Computed values

PBEsol predicts that zinc-blende indium monoantimonide (F-43m, no. 216) has an average volume per atom of 34.7 Å³/atom. Experimentally, it has a volume of 33.98 Å³/atom (diffraction).
PBE predicts that orthorhombic lanthanum orthochromite (remark: not the ground state) has a density of 6.589 g cm⁻³, a nearest-neighbor distance averaged over all atoms of 2.084 angstrom, an a-axis lattice constant of 5.558 angstrom, a unit-cell edge length b of 7.829 angstrom, a lattice parameter c of 5.535 angstrom and a mean La-site bond distance (CN = 8) of 2.582 angstrom. In experiments on it, the density is 6.65 g/cm³ (theoretical full density) and a = 5.513, b = 5.476, c = 7.759 Å (orthorhombic perovskite, 300 K, Pbnm setting, on the paper's own axes).
PBEsol predicts that Mn2Ni4CdGa (R-3m) has a magnetic moment of 1.04 Bohr magnetons per atom.
HSE06 gives CsAgP2S6 (Imm2, no. 44) a computed direct band gap of 1.987 eV.
PBEsol gives SrMg2Bi2 (P-3m1, no. 164) (+1.2% axial strain in the [11-20] direction) an average volume per atom of 31.6 Å³/atom.
LDA predicts that h-BN (P63/mmc) (remark: doubtful) has an orientationally averaged effective hole mass (harmonic average) of 0.914 m_0.
PBE gives CaHfMoO6 (F-43m, no. 216) a computed E_gap of 1.37 eV.
PBEsol gives iron diboride (FeB2) (P6/mmm, no. 191) (+1.2% axial strain in the [0001] direction) a mean density of states in a window of roughly ±0.2 eV centred on EF of 0.718 states/eV per atom, a ⟨vF⟩ of 3.087 10⁵ m/s, a spin polarisation near the Fermi level of -52.64 %, a maximum spin magnetic moment on a single atom of 0.622 μB, an E(ε) − E(0) of 0.816 meV atom⁻¹ and a tension-positive uniaxial stress of 2.606 GPa.
WC gives LiAgSnSb2 (P-4m2) a minimum optical phonon frequency ω_min at the Γ point (imaginary modes negative) of 29.74 cm-1.
WC predicts that PdNiIn3 (P3m1, no. 156) (+1.5% uniaxial deformation along [11-20], cell otherwise fixed) has a mean density of states in a window of roughly ±0.2 eV centred on EF of 0.315 states/eV per atom.
PET-OMat-S+D3(BJ) (machine-learned potential) predicts that ordered W0.5Mo0.5S1.5Se0.5 (P3m1, no. 156) ((0001)-plane biaxial strain: +2.4%, cell clamped out of plane) has an E(ε) − E(0) of 16.18 meV atom⁻¹ and a mean in-plane stress (negative in compression) of 5.750 GPa.
LDA gives a two-dimensional crystal of TiSSe a work function Φ of 5.63 eV.